Task: estimate the r2SCAN result for InTl3P2Sb2 (C2).
Answer: cell volume per atom 32 Å³ per atom

Q: What does PET-MAD-S 1.6 (machine-learned potential) give for Lu3LaN2Se2F2 (Cm) (under biaxial strain of -1% in the (010) plane)?
A: The cell volume per atom is 19 Å³ per atom.

Q: What does PBEsol give for Al5AsSb4 (Imm2)?
A: The cell volume per atom is 28 Å³ per atom.

Q: What does PET-OMat-S (machine-learned potential) give for InGa2P3 (indium gallium phosphide) (Imm2)?
A: The cell volume per atom is 23 Å³ per atom.

Task: estimate the HSE06 result for InAl3Sb2As2 (Cm) (+0.8% biaxial strain in the (010) plane).
Answer: cell volume per atom 28 Å³ per atom

Task: estimate the PBEsol result for Ga5NP3As (Imm2).
Answer: cell volume per atom 19 Å³ per atom

Task: estimate the PET-OMat-S (machine-learned potential) result for In5AlSb3As3 (P3m1).
Answer: cell volume per atom 32 Å³ per atom

Q: What does PET-MAD-S 1.6 (machine-learned potential) give for Rb3AgI2 (rubidium silver iodide) (Immm)?
A: The cell volume per atom is 50 Å³ per atom.

Q: What does r²SCAN+rVV10 give for chalcopyrite ZnGeAs2 (I-42d) (at 2 GPa)?
A: The cell volume per atom is 22 Å³ per atom.
When ZnGeAs2 (I-42d) at ambient pressure is measured, the volume is 22.40 Å³/atom (diffraction).

Task: estimate the PBEsol result for Cd3Y6Al2In (Immm).
Answer: cell volume per atom 24 Å³ per atom

Q: What does HSE06+D3 give for CdAt2 (P42/nmc)?
A: The cell volume per atom is 45 Å³ per atom.

Task: estimate the r2SCAN result for Be2SSe (I-42d).
Answer: cell volume per atom 16 Å³ per atom

Task: estimate the PBEsol result for Mg3K2GeP4 (C222).
Answer: cell volume per atom 24 Å³ per atom

Task: estimate the PBEsol result for Li5NBr2 (Immm) (at 8 gigapascals).
Answer: cell volume per atom 14 Å³ per atom

Q: What does PBEsol give for Y3LuCo4C4 (yttrium lutetium cobalt carbide) (I-42m)?
A: The cell volume per atom is 14 Å³ per atom.

Task: estimate the HSE06 result for BiSrRaAsO6 (R3).
Answer: cell volume per atom 14 Å³ per atom

Q: What does r2SCAN give for Zn3Si2GeP6 (C2)?
A: The cell volume per atom is 19 Å³ per atom.

Task: estimate the r2SCAN result for InCuSiTe3Se (P1).
Answer: cell volume per atom 29 Å³ per atom

Task: estimate the LDA result for intermetallic PdAuZn (I4mm) (under biaxial strain of +2.25% in the (001) plane).
Answer: cell volume per atom 15 Å³ per atom

Task: estimate the rVV10 result for yttrium oxide iodide (YOI) (R-3m).
Answer: cell volume per atom 24 Å³ per atom

Q: What does r2SCAN give for Nb6Cu3Ag (Amm2)?
A: The cell volume per atom is 16 Å³ per atom.

Q: What does PBEsol give for AlB2-type VB2 (P6/mmm)?
A: The cell volume per atom is 8 Å³ per atom.
When it is measured, the volume is 7.93 Å³/atom (295 K, diffraction).

Task: estimate the PET-OMAD-S (machine-learned potential) result for ScGaAl2N4 (scandium gallium aluminum nitride) (Cmmm) (+1.5% strain applied along the [100] axis).
Answer: cell volume per atom 9 Å³ per atom

Task: estimate the LAK result for intermetallic YHfIrZn (F-43m).
Answer: cell volume per atom 20 Å³ per atom